DFT results

Task: estimate the SevenNet-0 (machine-learned potential) result for PbCaSn2O6 (P4/mmm) (remark: without LO-TO splitting).
Answer: maximum zone-center phonon frequency (no LO-TO splitting) 744 cm^-1

Task: estimate the WC result for rutile GeO2 (remark: without LO-TO splitting).
Answer: maximum zone-center phonon frequency (no LO-TO splitting) 809 cm^-1
Experiment gives it a highest zone-centre phonon of 870 cm⁻¹ (rutile, B2g Raman).

Task: estimate the GFN1-xTB (tight binding) result for ordered W0.5Mo0.5S2 (P-6m2) (at a pressure of 1.5 GPa) (remark: without LO-TO splitting).
Answer: maximum zone-center phonon frequency (no LO-TO splitting) 450 cm^-1

Q: What does DFT (PBE) give for CuO (P42/mmc) (uniaxial strain ∥ [110]: +1%) (remark: without LO-TO splitting)?
A: The maximum zone-center phonon frequency (no LO-TO splitting) is 517 cm^-1.
Experiment gives unstrained CuO (monoclinic tenorite, C2/c) a highest zone-centre phonon of 633.5 cm⁻¹ (powder, in situ Raman).

Task: estimate the DFT (PBE) result for dolomite-type MgB2SnO6 (remark: without LO-TO splitting).
Answer: maximum zone-center phonon frequency (no LO-TO splitting) 1203 cm^-1

Q: What does DFT (PBE) give for zinc-blende SnC (remark: without LO-TO splitting)?
A: The maximum zone-center phonon frequency (no LO-TO splitting) is 530 cm^-1.

Task: estimate the r2SCAN+rVV10 result for Cu2ScAlO4 (P-3m1) (remark: without LO-TO splitting).
Answer: maximum zone-center phonon frequency (no LO-TO splitting) 778 cm^-1

Q: What does vdW-DF-C09 give for Li2SbVO6 (R-3) (at the lattice parameters of Li2SbNbO6) (remark: without LO-TO splitting)?
A: The maximum zone-center phonon frequency (no LO-TO splitting) is 715 cm^-1.

Q: What does SevenNet-l3i5+D3(BJ) (machine-learned potential) give for La5AlO9 (R3) (remark: without LO-TO splitting)?
A: The maximum zone-center phonon frequency (no LO-TO splitting) is 672 cm^-1.

Q: What does DFT (PBEsol) give for GaAl2AsSb2 (Imm2) (at 1.5 GPa) (remark: without LO-TO splitting)?
A: The maximum zone-center phonon frequency (no LO-TO splitting) is 358 cm^-1.

Task: estimate the PET-OMat-S (machine-learned potential) result for W6PtAl (Pm-3) (remark: without LO-TO splitting).
Answer: maximum zone-center phonon frequency (no LO-TO splitting) 326 cm^-1

Task: estimate the PET-OMAD-S (machine-learned potential) result for NbMo3 (R-3m) (remark: without LO-TO splitting).
Answer: maximum zone-center phonon frequency (no LO-TO splitting) 259 cm^-1